{"compound": "Hf4ZnInN2", "space_group": "No. 187", "method": "HSE06", "volume per atom [Å³/atom]": 16.2}
{"compound": "Ta2NiAl3", "space_group": "No. 194", "system": "at 10 GPa", "method": "EAM (force field)", "remark": "doubtful: it relaxed to a cell whose proportions differ from the given one's by over 8%", "volume per atom [Å³/atom]": 14.8}
{"compound": "Sc2GeSe4", "space_group": "No. 166", "method": "LDA", "volume per atom [Å³/atom]": 24.0}
{"compound": "PtAg3", "space_group": "No. 123", "method": "TPSS", "volume per atom [Å³/atom]": 16.5}
{"compound": "Y4FeRuNi2", "space_group": "No. 139", "system": "under biaxial strain of -1.5% in the (110) plane", "method": "r2SCAN+rVV10", "volume per atom [Å³/atom]": 18.5}
{"compound": "La2NiRhGe6", "space_group": "No. 38", "method": "HSE06", "volume per atom [Å³/atom]": 19.2}
{"compound": "CrPt2Pd", "space_group": "No. 123", "method": "HSE06", "volume per atom [Å³/atom]": 14.9}
{"compound": "CuAg3Ge2Se2Te4", "space_group": "No. 1", "method": "PET-OMat-S (machine-learned potential)", "volume per atom [Å³/atom]": 29.1}
{"compound": "In", "space_group": "No. 166", "experimental value": "In (I4/mmm): volume 26.02 Å³/atom (diffraction)", "method": "HSE06", "volume per atom [Å³/atom]": 33.0}
{"compound": "thortveitite (Sc2Si2O7)", "space_group": "C2/m", "experimental value": "volume 11.47 Å³/atom (diffraction)", "method": "r2SCAN", "volume per atom [Å³/atom]": 11.5}
{"compound": "KTl2NbSe4", "space_group": "No. 121", "method": "PET-MAD-S 1.6 (machine-learned potential)", "volume per atom [Å³/atom]": 31.8}
{"compound": "Zr2HgI2Br2", "space_group": "No. 12", "method": "r2SCAN", "volume per atom [Å³/atom]": 33.4}
{"compound": "Ti4Ni4In2BiSb", "space_group": "No. 82", "system": "under biaxial strain of -0.5% in the (001) plane", "method": "HSE06", "volume per atom [Å³/atom]": 17.2}
{"compound": "ScRuPtSn", "space_group": "No. 119", "method": "PET-MAD-S 1.6 (machine-learned potential)", "volume per atom [Å³/atom]": 16.8}
{"compound": "Mn", "space_group": "No. 166", "experimental value": "Mn (I-43m): volume 12.20 Å³/atom (diffraction)", "method": "HSE06", "volume per atom [Å³/atom]": 10.2}
{"compound": "NaCd2InS4", "space_group": "I-42m", "method": "PET-MAD-S 1.6 (machine-learned potential)", "volume per atom [Å³/atom]": 25.9}
{"compound": "full-Heusler TiCo2Ge", "system": "under biaxial strain of -1% in the (110) plane", "method": "LDA", "remark": "doubtful", "volume per atom [Å³/atom]": 11.5}
{"compound": "MnCo2CuN", "space_group": "No. 123", "method": "MACE-MPA-0 (machine-learned potential)", "volume per atom [Å³/atom]": 10.6}
{"compound": "YScPt2Sb2", "space_group": "No. 115", "method": "LDA", "volume per atom [Å³/atom]": 21.5}
{"compound": "ordered Cd0.2Zn0.8S0.6Se0.4", "space_group": "No. 160", "method": "PBEsol", "volume per atom [Å³/atom]": 21.4}
{"compound": "LaTeSe2O", "space_group": "No. 129", "method": "LDA+U", "volume per atom [Å³/atom]": 22.6}
{"compound": "Pt3S8", "space_group": "No. 148", "method": "SevenNet-0 (machine-learned potential)", "remark": "doubtful: it relaxed to a cell whose proportions differ from the given one's by over 8%", "volume per atom [Å³/atom]": 17.9}
{"compound": "MnNi7", "space_group": "No. 225", "system": "under biaxial strain of -0.75% in the (001) plane", "method": "PBEsol", "volume per atom [Å³/atom]": 10.5}
{"compound": "YCuTe2O8", "space_group": "P-1", "method": "PBEsol", "volume per atom [Å³/atom]": 12.3}